Computed values

Pd3AuSn6 (space group R-3m) by vdW-DF-C09 => density of electronic states g(E) within roughly 0.2 eV on either side of the Fermi level 0.332 states/eV per atom
CaYLi2Sn2 (space group P-3m1) by OFR2 => density of electronic states g(E) within roughly 0.2 eV on either side of the Fermi level 0.448 states/eV per atom
alpha-PbO2-type GeO2 by HSE06 => Debye temperature Θ_D from the average sound velocity 768.7 K; vs measured: GeO2 (rutile, P42/mnm): Debye temperature = 773.3 K (293 K, from elastic constants, Hill average of single-crystal elastic constants, ultrasonic pulse)
K4Na2SbBi (space group P-6m2) by GW (G0W0 from HSE06) => calculated direct band gap 0.908 eV
CoCuAg (space group I4mm), at 8 GPa by N12 => magnetic moment 0.5 μB per atom
Pb3SrTa2O9 (space group P-3m1) by TPSS => calculated electronic band gap 2.8 eV
AgCu2PTe4 (space group P1) by PBEsol => enthalpy of formation 0.1 eV/atom
Pd3NiAu2 (space group P4/mmm) by r2SCAN => density of electronic states g(E) within roughly 0.2 eV on either side of the Fermi level 0.644 states/eV per atom, spin polarization around the Fermi energy -50.99 %, maximum site-projected spin moment 1.078 μB
ScSbSe3 (space group P21/m) by vdW-DF3-opt2 => hole conductivity effective mass (directional harmonic mean) 0.682 mₑ
Co2Cu3Al3 (space group Pmmm) by PET-OMat-S (machine-learned potential) => lowest zone-centre optic mode frequency (negative when imaginary) 103.4 1/cm
Sc9Al3SO2 (space group P-3m1) by PBEsol => lowest zone-centre optic mode frequency (negative when imaginary) 89.04 1/cm
VPd3 (space group P63/mmc) by PET-OMat-S (machine-learned potential) => shear modulus (VRH average) 63.01 GPa, VRH Young's modulus 167.9 GPa, polycrystalline Poisson's ratio ν (Hill average) 0.333, polycrystalline longitudinal sound velocity 4.904 km s⁻¹, transverse acoustic velocity v_T in polycrystalline form 2.456 km s⁻¹, Debye temperature Θ_D from the average sound velocity 334.7 K; vs measured: VPd3 (I4/mmm): shear modulus = 75.5 GPa (ultrasonic sound velocities at 10 MHz), longitudinal speed of sound = 5.14 km/s (by ultrasonic measurement, on a polycrystal), transverse speed of sound = 2.664 km/s (polycrystal, ultrasonic)